Formula  Symmetry  System  Theory  Result  experimental value
InGaAl4As6  P3m1  -  r2SCAN  lattice constant a 4.052 Å; lattice constant c 20.04 Å  -
GaIn₂PAs₂  P1, No. 1  S_{P}, 1 in 6  r2SCAN  lattice constant a 5.907 Å; lattice constant b 7.226 Å; lattice constant c 8.370 Å; mean distance from the doped site to its 4 nearest neighbours 2.612 Å; change in volume per atom 1.029 %  -
Bi₂IrLiO₆  R3, No. 146  Pb_{Bi} (site 1 of 2), 1 in 8  r2SCAN  lattice constant a 5.604 Å; lattice constant c 13.91 Å; mean distance from the doped site to its 6 nearest neighbours 2.379 Å; change in volume per atom -0.079 %  -
AlFe₂Mn  I4/mmm, No. 139  Sn_{Al}, 1 in 8  PBEsol  lattice constant a 3.980 Å; lattice constant c 5.648 Å; mean distance from the doped site to its 8 nearest neighbours 2.508 Å; change in volume per atom 2.095 %  -
AuScO₃  Cmmm, No. 65  Zn_{Au} (site 2 of 2), 1 in 6  r2SCAN  lattice constant a 8.032 Å; lattice constant b 10.03 Å; lattice constant c 3.149 Å; mean distance from the doped site to its 4 nearest neighbours 1.899 Å; change in volume per atom -1.402 %  -
Rh16PbGe11Si4  Cm  -  r2SCAN  lattice constant a 11.32 Å; lattice constant b 13.24 Å; lattice constant c 8.563 Å  -
antiperovskite La3InN  Pm-3m  -  r2SCAN  lattice constant a 5.138 Å  a = 5.11 Å (experimental value quoted from Zhao et al.)
NiTa2Se6  -  P substituting for Se (site 2 of 3) in a sheet, 1 in 18  r2SCAN  lattice constant a 3.388 Å; lattice constant b 18.53 Å; height between the outermost atoms 3.893 Å; mean distance from the doped site to its 3 nearest neighbours 2.423 Å; change in area per atom -0.756 %  -